| Crystal | Space group | Case | Functional | Remark | Result | measured |
|---|---|---|---|---|---|---|
| Zr2GeSiO8 | P-4m2, #115 | +3% equibiaxial strain in (100), other strain components zero | LDA | - | theoretical band-gap energy 4.66 eV | - |
| AgP2BiTe6 | - | freestanding sheet | PW91 | doubtful | E_vac − E_CBM 4.64 eV | - |
| Ba4Ta2O9 | P63/m | +2.4% biaxial strain in the (0001) plane | r²SCAN | - | atomic volume 18.1 Å^3/atom | unstrained Ba4Ta2O9 (P63/m): volume 17.83 Å³/atom (diffraction) |
| FeNaF3 | Cmcm, #63 | antiferromagnetic order between adjacent (110) planes | PBE | - | largest local spin magnetic moment μ_spin 3.400 μB; energy relative to the ferromagnetically initialized state 20.04 meV per Fe atom | FeNaF3 (Pnma): ordered moment 4.25 μB (for Fe, at 2 K, by neutron diffraction, on a powder) |
| Sr3ReH7 | P63/mmc | - | PBE0@PBE | - | theoretical band-gap energy 2.55 eV | - |
| PtZrSi2 | Pmc2_1, #26 | - | PBEsol | - | lattice constant a 3.045 Å; unit-cell edge length b 6.918 Å; unit cell dimension c 6.133 Å; ρ_calc 8.803 g cm⁻³; ⟨d_NN⟩ 2.547 Å | - |
| wurtzite AlSb | - | +2.25% equibiaxial strain in (0001), other strain components zero | HSE06@PBE | - | theoretical band-gap energy 1.34 eV | unstrained AlSb (F-43m): band gap 1.6 eV (300 K) |
| CoGe2 | Cmce, #64 | - | PBEsol | - | lattice constant a 10.76 Å; unit-cell edge length b 5.597 Å; unit cell dimension c 5.601 Å; ρ_calc 8.039 g cm⁻³; ⟨d_NN⟩ 2.444 Å; minimum first-shell coordination distance d_min of Co 2.438 Å | CoGe2 (face-centered orthorhombic): density 7.5 g/cm³ |
| AuCo2Li3O6 | C2/m, #12 | - | PBEsol | - | ρ_calc 6.415 g cm⁻³; ⟨d_NN⟩ 1.919 Å; lattice constant a 14.49 Å; unit-cell edge length b 2.814 Å; unit cell dimension c 5.546 Å; lattice angle β of the conventional cell 98.71 degrees | - |
| BiSbSe2Te | - | sheet, +1% biaxial strain in its plane | HSE06@PBE | - | ionization potential (IP) 6.02 eV | - |
| Ti2BiKO6 | C2/m, #12 | - | r2SCAN+D3(BJ) | doubtful | electron effective mass 1.38 mₑ | - |
| hexagonal delafossite CuScO2 | - | - | PBEsol | - | lattice constant a 3.203 Å; unit cell dimension c 11.28 Å; ρ_calc 4.655 g cm⁻³; ⟨d_NN⟩ 1.885 Å; minimum first-shell coordination distance d_min of O 1.811 Å; maximum first-shell bond length around oxygen 1.811 Å | a = 3.216, c = 11.409 Å (11 K, diffraction) |
| GaZnCuSb2 | Pmmm, #47 | - | PET-MAD-S 1.6 (machine-learned potential) | - | atomic volume 21.2 Å^3/atom | - |
| CdFe2O4 | I41/amd | +3% shear strain between [110] and [001] | r²SCAN | - | largest local spin magnetic moment μ_spin 4.081 μB; total energy per atom referenced to zero strain 2.364 meV/atom; shear stress τ 2.126 GPa | - |
| TiHf3N4 | Pmm2, #25 | -2.25% strain along the [001] axis, no transverse cell relaxation | PET-OMat-S (machine-learned potential) | - | total energy per atom referenced to zero strain 8.971 meV/atom; σ (uniaxial, tension positive) -11.45 GPa | - |
| Ga3In2N5 | R3m, #160 | - | PBEsol | - | lattice constant a 3.313 Å; unit cell dimension c 40.97 Å; ρ_calc 6.508 g cm⁻³; ⟨d_NN⟩ 1.991 Å; minimum first-shell coordination distance d_min of Ga 1.917 Å; maximum first-shell bond length around gallium 2.009 Å | - |
| NbCrS4 | Cmmm, #65 | - | PBE | - | DOS near E_F (about ±0.2 eV) 0.476 states/eV per atom; electron spin polarization in an energy window around E_F 30.97 %; largest local spin magnetic moment μ_spin 2.367 μB | - |
| NiCu2Hg | P4/mmm | - | PBEsol | - | atomic volume 13.2 Å^3/atom | - |
| Ag2K2SeTe | P4mm, #99 | uniaxial strain ε = +0.8% along [001] | PBEsol | without LO-TO splitting | highest optical phonon frequency at Γ 142 cm^-1 | - |
| ZnCdO2 | Pmc2_1, #26 | - | LDA | - | formation enthalpy -1.50 eV/atom | - |
| Mo2W2NbHf | Imm2, #44 | - | r²SCAN | - | DOS near E_F (about ±0.2 eV) 0.495 states/eV per atom | - |
| InCuP2Se6 | - | freestanding sheet, uniaxial ε = +1% along the shortest lattice translation | r²SCAN | - | ionization potential (IP) 5.16 eV | - |
| InB3Sb4 | R3m, #160 | - | HSE03 | - | theoretical band-gap energy 0.00 eV | - |
| Hf2BiKO6 | Amm2, #38 | (100) biaxial strain, ε = -1.5% | PBEsol | - | reciprocal of the direction-averaged inverse hole effective mass 1.721 mₑ; average in-plane stress (tensile positive) -4.668 GPa | - |
| TaTiBa2O6 | P4/mmm, #123 | (001) biaxial strain, ε = -2% | PBEsol | - | (001) out-of-plane strain 1.357 % | - |
| PtHfS2Se2 | Pm, #6 | - | PET-OMAD-S+D3(BJ) (machine-learned potential) | - | formation enthalpy -0.91 eV/atom | - |
| Na3Sb | Pmm2, #25 | under an applied pressure of 2 GPa | r²SCAN | - | lattice constant a 3.339 Å; unit-cell edge length b 5.286 Å; unit cell dimension c 5.867 Å; ρ_calc 3.058 g cm⁻³; ⟨d_NN⟩ 3.181 Å; minimum first-shell coordination distance d_min of Sb 3.146 Å | Na3Sb (Na3As type, P63/mmc) at ambient pressure: density 2.67 g/cm³ |
| AlNbN2 | P-3m1, #164 | (0001) biaxial strain, ε = +2.4% | PBE | without LO-TO splitting | highest optical phonon frequency at Γ 653 cm^-1 | - |
| B2 AlCo | Pm-3m, #221 | under an applied pressure of 20 GPa | EAM (force field) | without LO-TO splitting | highest optical phonon frequency at Γ 349 cm^-1 | - |
| SnScSbS4 | - | freestanding sheet | PBEsol | - | average two-dimensional elastic modulus E_2D 94.11 N/m | - |
| FeSrO2 | P4/mmm, #123 | - | PBEsol | - | bulk elastic modulus 114 GPa | - |
| RhRu | P-3m1, #164 | - | PBEsol | - | DOS near E_F (about ±0.2 eV) 1.018 states/eV per atom; average v_F 4.508 10⁵ m/s | - |